formula & symmetry & system & functional & remark & result & measured \\
\hline
Ni$_3$Ga & Pm-3m & - & r2SCAN & - & volume 11.1 Å³ per atom & - \\
AgCd$_2$InS$_4$ & I-42m & biaxially strained by -4.5% in the (001) plane & r2SCAN+D3(BJ)-ATM & without LO-TO splitting & ω$_{max}$(Γ) 329 cm-1 & - \\
RbKLi2Se2 & P4mm & - & PBEsol & - & volume 24.9 Å³ per atom & - \\
HfZrGe$_2$As$_2$ & P4mm & - & PBEsol & - & out-of-plane (c-axis) ρλ product 49.45 10⁻¹⁶ Ω m²; VRH Poisson's ratio 0.245; polycrystalline P-wave velocity 5.114 km s⁻¹; polycrystalline shear wave velocity 2.971 km s⁻¹; Debye temperature Θ$_D$ from the average sound velocity 373.1 K & - \\
BaAu$_3$Si & I4mm & - & TM & - & density of states within about 0.2 eV of the Fermi energy 0.400 states/eV per atom & - \\
InGaAlN$_3$ & P3m1 & - & PET-OMat-S (machine-learned potential) & - & B$_0$ 152 GPa & - \\
Hf$_3$Co$_3$Ni$_3$In$_2$Ga & Imm2 & - & PBEsol & - & density of states within about 0.4 eV of the Fermi energy 0.792 states/eV per atom; spin polarization near the Fermi level -2.66 %; largest single-site spin moment (m$_{max}$) 0.391 μB; mixing energy relative to HfCoNiIn and HfCoNiGa in the F-43m structure 4.578 meV per atom & - \\
In$_2$GaNSb$_2$ & P3m1 & - & r2SCAN & - & cell parameter a 4.149 Å; c lattice constant 10.47 Å; calculated density 5.926 g/cm^3; average nearest-neighbor distance ⟨d$_{NN}$⟩ 2.422 Å; smallest first-neighbour distance of antimony 2.587 Å; largest Sb–ligand distance in the first coordination shell 2.874 Å & - \\
Mg$_4$TaNbN$_6$ & C2 & - & rVV10 & - & volume 10.7 Å³ per atom & - \\
Sr$_2$CaMg$_6$Sb$_6$ & P-31m & - & HSE06 & - & computed VBM–CBM gap 1.47 eV & - \\
TiPd$_7$ & I4/mmm & - & PBEsol & - & B$_0$ 203 GPa & - \\
NaGaBr3 & C2/m & - & r2SCAN & - & volume 34.2 Å³ per atom & - \\
Sr$_2$PdSe & R-3m & - & PET-OMat-S (machine-learned potential) & - & E$_{form}$ -1.20 eV/atom & - \\
Sr$_6$AlFeO$_2$ & Fm-3m & - & PBEsol+SOC & - & magnetization M 0.18 Bohr magnetons per atom & - \\
RbY$_2$TlS$_4$ & P-6m2 & - & PET-OMat-S (machine-learned potential) & - & G$_H$ 24.29 GPa; Young's modulus (Voigt–Reuss–Hill average) 61.35 GPa; second-order elastic constant C$_{11}$ 80.65 GPa; second-order elastic constant C$_{12}$ 27.00 GPa; second-order elastic constant C$_{13}$ 24.04 GPa; second-order elastic constant C$_{33}$ 77.31 GPa & - \\
Ga5Al3Sb2As6 & Amm2 & - & r2SCAN & - & electron effective mass 0.09 mₑ & - \\
ZrCu2Ga & Fm-3m & -2.25% uniaxial strain along [111] & SCAN+rVV10 & - & volume 14.4 Å³ per atom & - \\
LT-ZrMo$_2$O$_8$ & - & biaxially strained by +1.6% in the (001) plane & MACE-MPA-0 (machine-learned potential) & - & volume 20.5 Å³ per atom & unstrained ZrMo2O8 (Pmn21): volume = 17.87 Å³/atom (diffraction) \\
InGaN2 & R3m & at 4 GPa & r2SCAN & - & volume 13.2 Å³ per atom & - \\
Ga$_2$Al$_2$P$_3$Sb & C2 & - & HSE06 & - & computed lowest direct bandgap 1.770 eV & - \\
CaMg2P2O8 & P-3 & - & r2SCAN & doubtful & directionally averaged hole effective mass (harmonic mean) 4.108 mₑ & - \\
TaAg2Ga3 & P4mm & - & PBEsol & - & E$_{form}$ 0.02 eV/atom & - \\
Sn$_6$S$_5$Te & C2/m & - & PBEsol & - & E$_{form}$ -0.42 eV/atom & - \\
V$_3$Fe & Pm-3n & biaxially strained by -2.25% in the (001) plane & PBEsol & - & volume 11.7 Å³ per atom & - \\